DFT results

Calculations on cubic perovskite AgMgF3 (space group Pm-3m) with r2SCAN meta-GGA yield a volume of 12 Å³ per atom.
Calculations on CaAlSiN3 (calcium aluminum silicon nitride) (space group Cc) with diffusion Monte Carlo on cohesion (with LDA's fixed nodes, against r²SCAN) yield a correction by diffusion Monte Carlo to the cohesive energy of -0.03 eV per atom.
Experimentally, Mg3CdTe4 (alloy, F-43m) has a band gap of 2.8 eV (film). With HSE06 hybrid DFT, we obtain for Mg3CdTe4 (space group P-4m2) a calculated least direct gap of 2.70 eV, a calculated band gap with spin-orbit coupling of 2.42 eV, a density of 4.218 g/cm³ and an energy above competing phases of 2 meV/atom.
Calculations on Fe9Co2 (space group C2/m) (u: 6.6, double counting: fixed, bands: pbesol, kelvin: 600) with PBEsol+DMFT at 600 K with U = 6.6 eV and a fixed double counting yield a magnetic ions' share of the states at the poorer edge of the gap by DMFT, taken as 0 if there is no gap or a wide band sets it of 0.00 %.
In the lab, Bi7Ta3O18 (phase not stated) shows a density of 9.395 g/cm³ (from XRD lattice parameters). With r2SCAN meta-GGA, we obtain for Bi7Ta3O18 (space group P1) a density of 9.28 g/cm³, an energy above competing phases of 3 meV/atom and a cohesive energy of 5.27 eV/atom.
With r²SCAN+rVV10, we obtain for Zr3Te2S4 (space group P3m1) a density of 4.76 g/cm³, an energy above competing phases of 14 meV/atom, a cohesive energy of 5.45 eV/atom and a states at Fermi level of 0.12 per eV per atom.
With HSE06 hybrid DFT, we obtain for AuSiP (space group R3m) a calculated band gap of 1.4 eV.
Calculations on a (130)-oriented Sr2Zn3Sn6 surface (space group Cmcm) with r2SCAN meta-GGA yield a surface energy of 0.7 J/m².
With r2SCAN meta-GGA, we obtain for Ti3MoGa2 (space group P1) (no spin) an energy of formation of -0.2 eV per atom.
Calculations on diamond-cubic Ge (space group Fd-3m) with HSE06 hybrid DFT yield a calculated least direct gap of 0.87 eV and a calculated band gap with spin-orbit coupling of 0.70 eV.
With r²SCAN+DMFT at 600 K, we obtain for Zn2GaCr3Se8 (space group R-3m) (double counting: following, kelvin: 600) a magnetic ions' share of the states at the poorer edge of the gap by DMFT, taken as 0 if there is no gap or a wide band sets it of 40 %.
With r²SCAN+U+rVV10, we obtain for Tl2Ni(H2P2O7)2·2H2O (space group P-1) a calculated least direct gap of 4.93 eV.